Crystal & Space group & System & experimental value & Functional & Remark & Calculated band gap [eV] \\
\hline
(11$\bar{2}$0) Ge$_2$SbAuTe$_5$ surface & P3m1 & film 6.5 angstroms in thickness & - & PBE & doubtful: the gap is so narrow that the bands may be crossed or inverted & 0.0 \\
CrTe & - & (10-10) film, about 10 Å thick, with Se for the outermost Te & - & PBEsol & - & 0.0 \\
(100) MgPb surface & Pmma & film 8.0 angstroms in thickness & - & PBEsol & - & 0.0 \\
Ti2CuAl & Pmmm & - & - & rev-vdW-DF2 & - & 0.0 \\
antifluorite Mg2Ge & Fm-3m & (311) surface, 13.4 Å film & bulk Mg2Ge (antifluorite, Fm-3m): band gap 0.54 eV (298 K) & HSEsol & - & 0.0 \\
Al2PAs & R3m & (11-20) surface, 9.9 Å film & - & revTPSS & - & 0.8 \\
(001) tetragonal LaNbO$_4$ surface & - & film 8.8 angstroms in thickness & bulk LaNbO4 (monoclinic fergusonite, C2/c): band gap 4.35 eV (powder, UV-vis diffuse reflectance) & PBE & - & 3.9 \\
In$_3$AsSb$_2$ & Cmc2$_1$ & - & - & r2SCAN & - & 0.0 \\
B2 GaCo & Pm$\bar{3}$m & - & - & PBE & - & 0.0 \\
HfZr2VSe8 & C2/m & sheet, 1 layer & - & PBE+D3(BJ) & - & 0.0 \\
MnCs$_2$H$_6$ & Fm$\bar{3}$m, #225 & - & - & HSE06 & - & 4.3 \\
B2 IrAl & - & - & - & SCAN & - & 0.0 \\
tetradymite-type Sb$_2$SeTe$_2$ & - & 2D sheet, 2-layer & bulk Sb2SeTe2 (R-3m): band gap 0.34 eV (296 K, optical transmission) & HSE03 & - & 0.5 \\
ZrSSe & P$\bar{3}$m1 & 2D sheet, 4-layer & ZrSSe (P-3m1): band gap 1.46 eV (single crystal, n-type, approximate) & rev-vdW-DF2 & - & 0.6 \\
(11$\bar{2}$0) Sn$_2$SiGe$_3$ surface & P3m1 & slab thickness 6.3 Å, H-passivated & - & PBEsol & - & 1.1 \\
ordered Cs$_{0.75}$Rb$_{1.25}$O & Cm & - & - & HSE06 & - & 1.4 \\